{"compound": "rock-salt NaCl", "space_group": "Fm-3m, #225", "method": "GW (G0W0 from PBE)", "theoretical E_g [eV]": 8.06, "experimental value": "band gap 8.5 eV (NaCl type)"}
{"compound": "α-Sc", "system": "at a pressure of 4 GPa", "method": "DFT-r2SCAN", "theoretical E_g [eV]": 0.00, "experimental value": "Sc (P63/mmc) at ambient pressure: band gap 0 eV (a metal, no gap)"}
{"compound": "TlSbO3", "space_group": "R-3, #148", "method": "HSE06@PBE", "theoretical E_g [eV]": 3.19}
{"compound": "Zn2SeTe", "space_group": "P-4m2", "system": "+2% uniaxial strain along [001]", "method": "PBEsol+D3", "theoretical E_g [eV]": 0.91, "experimental value": "unstrained ZnSe0.5Te0.5 (alloy, F-43m): band gap 2.3 eV"}
{"compound": "KF", "space_group": "Fm-3m, #225", "system": "at a pressure of 9 GPa", "method": "DFT-PBEsol", "theoretical E_g [eV]": 7.14, "experimental value": "KF (Fm-3m) at ambient pressure: band gap 10.9 eV"}
{"compound": "ZnGa2Se4", "space_group": "I-4", "system": "on the lattice of ZnIn2Se4", "method": "DFT-PBEsol", "theoretical E_g [eV]": 1.13, "experimental value": "unstrained ZnGa2Se4 (defect chalcopyrite, I-4): band gap 2.2 eV (298 K, approximate)"}
{"compound": "InBN2", "space_group": "P-4m2, #115", "method": "DFT-PBEsol", "theoretical E_g [eV]": 0.78}
{"compound": "delafossite AgInO2", "space_group": "R-3m", "system": "at 4 GPa", "method": "DFT-PBE", "theoretical E_g [eV]": 0.19, "experimental value": "AgInO2 (R-3m): optical gap 2.1 eV (from a Tauc plot, at an unstated temperature, by diffuse reflectance, on a powder)"}
{"compound": "WSi3C4", "space_group": "P3m1, #156", "method": "SCAN", "theoretical E_g [eV]": 0.00}
{"compound": "gamma-CuBr", "space_group": "F-43m", "system": "at 1 GPa", "method": "DFT-PBE", "theoretical E_g [eV]": 0.45, "experimental value": "CuBr (γ, F-43m) at ambient pressure: band gap 3.08 eV (0 K, direct)"}
{"compound": "ordered Ga0.75Al0.25P", "space_group": "P-43m, #215", "system": "cell parameters taken from Ga3AlAs4", "method": "HSE06@PBE", "theoretical E_g [eV]": 1.94}
{"compound": "alpha2-AlTi3", "method": "r2SCAN+SOC", "theoretical E_g [eV]": 0.00, "experimental value": "band gap 0 eV (metallic, no gap)"}
{"compound": "AuAg2In", "space_group": "P-3m1", "method": "LDA+SOC", "theoretical E_g [eV]": 0.00}
{"compound": "PtTiSi", "space_group": "Pnma, #62", "method": "HSE03", "theoretical E_g [eV]": 0.00}
{"compound": "brucite (MgH2O2)", "system": "at a pressure of 3 GPa", "method": "GW (G0W0 from PBE)", "theoretical E_g [eV]": 7.88}
{"compound": "AlB2P2As", "space_group": "I-4m2, #119", "system": "+0.5% strain applied along the [001] axis", "method": "HSE06@PBE", "theoretical E_g [eV]": 1.24}
{"compound": "β-Sn", "space_group": "I41/amd", "system": "at 4 GPa", "method": "DFT-r2SCAN", "theoretical E_g [eV]": 0.00, "experimental value": "Sn (I41/amd) at ambient pressure: band gap 0 eV (a metal, no gap)"}
{"compound": "Nb2TiN3", "space_group": "P-6m2, #187", "method": "DFT-PBE", "theoretical E_g [eV]": 0.00}
{"compound": "B2 PdMg", "method": "DFT-r2SCAN", "theoretical E_g [eV]": 0.00}
{"compound": "wurtzite ZnO", "space_group": "P6_3mc, #186", "system": "+1% biaxial strain parallel to (0001)", "method": "GW (G0W0 from PBE)", "theoretical E_g [eV]": 1.86, "experimental value": "unstrained ZnO (hexagonal, P63mc): band gap 3.35 eV"}
{"compound": "Ir2Ca", "space_group": "Fd-3m, #227", "system": "cell parameters taken from SrIr2", "method": "MS2", "theoretical E_g [eV]": 0.00, "experimental value": "unstrained Ir2Ca (C15, Fd-3m): band gap 0 eV (a metal, no gap)"}
{"compound": "RuO2", "space_group": "P4_2/mnm, #136", "system": "+1.5% biaxial strain parallel to (001)", "method": "DFT-PBE", "theoretical E_g [eV]": 0.00, "experimental value": "unstrained RuO2 (P42/mnm): band gap 0 eV (a metal, no gap)"}
{"compound": "AlBPSb", "space_group": "P3m1, #156", "system": "+1.6% strain applied along the [0001] axis", "method": "DFT-PBE", "theoretical E_g [eV]": 0.62}
{"compound": "MgO", "space_group": "Fm-3m", "system": "+3.38% shear strain between [001] and [110]", "method": "DFT (LDA)", "theoretical E_g [eV]": 4.52, "experimental value": "unstrained MgO (NaCl type, Fm-3m): band gap 8.0 eV"}